DFT results

HfSnS4 in P-3m1 was studied in DFT (LDA), where its C33 equals 41.50 GPa, its C44 equals 11.69 GPa and its Poisson's ratio (Voigt–Reuss–Hill average) equals 0.231.
2H β-gallium monoselenide was studied in DFT (LDA), where its C33 equals 34.03 GPa, its C44 equals 7.74 GPa and its Poisson's ratio (Voigt–Reuss–Hill average) equals 0.258.
Zn3HgTe4 in P3m1 was studied in DFT (PBE), where its C33 equals 82.33 GPa, its C44 equals 15.26 GPa, its Poisson's ratio (Voigt–Reuss–Hill average) equals 0.300, its longitudinal wave velocity of the polycrystalline aggregate equals 3.279 km s⁻¹, its polycrystalline transverse sound velocity equals 1.751 km s⁻¹ and its θD^el equals 184.8 K.
Within DFT (r2SCAN), O3-sodium cobalt oxide in R-3m is found to have a C33 of 245.9 GPa, a C44 of 85.07 GPa, a Poisson's ratio (Voigt–Reuss–Hill average) of 0.231, a longitudinal wave velocity of the polycrystalline aggregate of 7.657 km s⁻¹, a polycrystalline transverse sound velocity of 4.529 km s⁻¹ and a θD^el of 710.9 K.
GaAlCu2O4 in P-3m1 was studied in DFT (PBEsol), where its C33 equals 545.9 GPa, its C44 equals 34.26 GPa, its Poisson's ratio (Voigt–Reuss–Hill average) equals 0.322, its longitudinal wave velocity of the polycrystalline aggregate equals 6.892 km s⁻¹, its polycrystalline transverse sound velocity equals 3.529 km s⁻¹ and its θD^el equals 539.2 K.
Within rVV10, MoWS4 in P-6m2 is found to have a C33 of 57.00 GPa, a C44 of 14.05 GPa and a Poisson's ratio (Voigt–Reuss–Hill average) of 0.238.
Sn2PbBaO6 in P4/mmm was studied in DFT (PBE), where its C33 equals 254.3 GPa and its C44 equals 80.72 GPa.
Al3P2Sb in P3m1 (with the lattice vectors of Ga3P2Sb) was studied in DFT (PBE), where its C33 equals 138.8 GPa, its C44 equals 33.61 GPa, its Poisson's ratio (Voigt–Reuss–Hill average) equals 0.257, its longitudinal wave velocity of the polycrystalline aggregate equals 6.207 km s⁻¹, its polycrystalline transverse sound velocity equals 3.548 km s⁻¹ and its θD^el equals 408.3 K.
As measured, SnO2 (P42/mnm) has a C33 of 449.6 GPa (single crystal), a C44 of 103.1 GPa (cassiterite (rutile structure), 298 K) and a Poisson's ratio of 0.29 (single crystal, Voigt-Reuss-Hill average of ultrasonic elastic constants). rutile SnO2 in P42/mnm was studied in DFT (PBEsol), where its C33 equals 403.9 GPa, its C44 equals 89.46 GPa and its Poisson's ratio (Voigt–Reuss–Hill average) equals 0.300.
Within PBE+D3(BJ), InTe in P63/mmc is found to have a C33 of 35.53 GPa and a C44 of 9.03 GPa.
PdCs2C2 in P-3m1 was studied in DFT (PBE), where its C33 equals 189.8 GPa, its C44 equals 4.06 GPa and its Poisson's ratio (Voigt–Reuss–Hill average) equals 0.322.
Experiment gives GaAs (F-43m) a Poisson's ratio of 0.24, a longitudinal speed of sound of 5150 m/s, or 5.15 km/s and a transverse speed of sound of 3.35 km/s (single crystal, 300 K, piezoelectrically active shear mode). Experiment gives GaAs (sphalerite, F-43m) a Vickers hardness of 7.5 GPa (50 g load). wurtzite gallium monoarsenide was studied in DFT (PBEsol), where its C33 equals 155.1 GPa, its C44 equals 34.58 GPa, its Poisson's ratio (Voigt–Reuss–Hill average) equals 0.245, its empirical-model Hv equals 6.460 GPa, its longitudinal wave velocity of the polycrystalline aggregate equals 4.892 km s⁻¹ and its polycrystalline transverse sound velocity equals 2.841 km s⁻¹.